First-principles data

PBEsol run on SnAu₂Sb in R3̄m (remark: without LO-TO splitting) finished: ω_max(Γ) = 119 cm-1
PET-OMAD-S (machine-learned potential) run on Nb4Mo in I4/m, -1% biaxial strain in the (001) plane (remark: without LO-TO splitting) finished: ω_max(Γ) = 216 cm-1
MACE-MPA-0 (machine-learned potential) run on L12 SnPd₃, biaxially strained by +1% in the (110) plane (remark: without LO-TO splitting) finished: ω_max(Γ) = 187 cm-1
HISS run on Ir₃Nb₂Mg in P4/mmm (remark: without LO-TO splitting) finished: ω_max(Γ) = 335 cm-1
PBEsol run on SnNi₃ in P6₃/mmc, +2.4% strain along [11̄00], no Poisson relaxation (remark: without LO-TO splitting) finished: ω_max(Γ) = 265 cm-1
PBEsol run on Hf₃N₂O₃ in Cmcm (remark: without LO-TO splitting) finished: ω_max(Γ) = 721 cm-1
r2SCAN+D3(BJ) run on Ca2PbBr6 in C2/m, -1.2% biaxial strain in the (001) plane (remark: without LO-TO splitting) finished: ω_max(Γ) = 234 cm-1
PET-OMat-S (machine-learned potential) run on CdCN₂ in R3̄m (remark: without LO-TO splitting) finished: ω_max(Γ) = 2027 cm-1
rVV10 run on InSbTe₃ in R3m, +4.5% [11̄00]/[0001] shear strain (remark: without LO-TO splitting) finished: ω_max(Γ) = 150 cm-1
r2SCAN+D3(BJ) run on H₂InCl₅ in P1 (remark: without LO-TO splitting) finished: ω_max(Γ) = 2746 cm-1
r2SCAN run on Sr2AgAs in R-3m (remark: without LO-TO splitting) finished: ω_max(Γ) = 152 cm-1
rVV10 run on w-BN in P6₃mc (remark: without LO-TO splitting) finished: ω_max(Γ) = 1111 cm-1 [measured: BN (hexagonal, AA' stacking, P63/mmc): highest zone-centre phonon 1367 cm⁻¹ (infrared spectroscopy)]
PET-OMat-S (machine-learned potential) run on Zn₂CaCs₂Se₃S in Cm, in the unit cell of Cs₂SrZn₂Se₃S (remark: without LO-TO splitting) finished: ω_max(Γ) = 232 cm-1
PBEsol+D4 run on CaK₂H₃F in Immm, (001) biaxial strain, ε_∥ = +1%, ε_⊥ = 0 (remark: without LO-TO splitting) finished: ω_max(Γ) = 1242 cm-1
LDA run on Sb₃Te₂ in R3̄m (remark: without LO-TO splitting) finished: ω_max(Γ) = 153 cm-1
PBEsol run on K2SrSnTe4 in I-42m (remark: without LO-TO splitting) finished: ω_max(Γ) = 175 cm-1
GFN1-xTB (tight binding) run on Al₂Ga₂P₃Sb in Amm2 (remark: without LO-TO splitting) finished: ω_max(Γ) = 377 cm-1
PBEsol run on Si3C2 in Cm, +1.6% biaxial strain in the (001) plane (remark: without LO-TO splitting) finished: ω_max(Γ) = 961 cm-1
PBEsol run on Al₇Cu in P4/mmm (remark: without LO-TO splitting) finished: ω_max(Γ) = 337 cm-1
r2SCAN run on CuZnGe in F-43m, on the lattice of AuZnGe (remark: without LO-TO splitting) finished: ω_max(Γ) = 135 cm-1
r2SCAN+D3(BJ) run on CuC₂N₃ in Cmcm, (001) biaxial strain, ε_∥ = +2%, ε_⊥ = 0 (remark: without LO-TO splitting) finished: ω_max(Γ) = 2401 cm-1 [measured: unstrained CuC2N3 (Cmcm): highest zone-centre phonon 2294 cm⁻¹ (powder, Raman and infrared spectroscopy)]
LDA run on pyrite-type GeN₂ (remark: without LO-TO splitting) finished: ω_max(Γ) = 1031 cm-1
r2SCAN+D3(BJ) run on BiSbSeTe2 in P2/m, -0.75% uniaxial strain along [010] (remark: without LO-TO splitting) finished: ω_max(Γ) = 173 cm-1
HSEsol run on ZnRh₂Ti in P4/mmm (remark: without LO-TO splitting) finished: ω_max(Γ) = 313 cm-1
PET-OMat-S (machine-learned potential) run on Nb₃C in Cmcm (remark: without LO-TO splitting) finished: ω_max(Γ) = 442 cm-1
r2SCAN+rVV10 run on WOBr₃ in C2/m, +2% strain along [100], no Poisson relaxation (remark: without LO-TO splitting) finished: ω_max(Γ) = 535 cm-1
HSEsol+SOC run on In2Te in P-3m1 (remark: without LO-TO splitting) finished: ω_max(Γ) = 118 cm-1
PET-MAD-S 1.6+D3(BJ) (machine-learned potential) run on Zn₃Cd₃SeTe₅ in P3m1, uniaxial strain ε = +3% along [0001] (remark: without LO-TO splitting) finished: ω_max(Γ) = 214 cm-1
BEEF-vdW run on SnCsH in Ama2 (remark: without LO-TO splitting) finished: ω_max(Γ) = 1443 cm-1
r2SCAN+D3(BJ) run on RbHS in R3m, at a pressure of 3 GPa (remark: without LO-TO splitting) finished: ω_max(Γ) = 2714 cm-1
PBEsol run on In2BP3 in I-4m2 (remark: without LO-TO splitting) finished: ω_max(Γ) = 603 cm-1
GFN1-xTB (tight binding) run on Ge₅Si₃ in Cm, biaxially strained by +1% in the (010) plane (remark: without LO-TO splitting) finished: ω_max(Γ) = 323 cm-1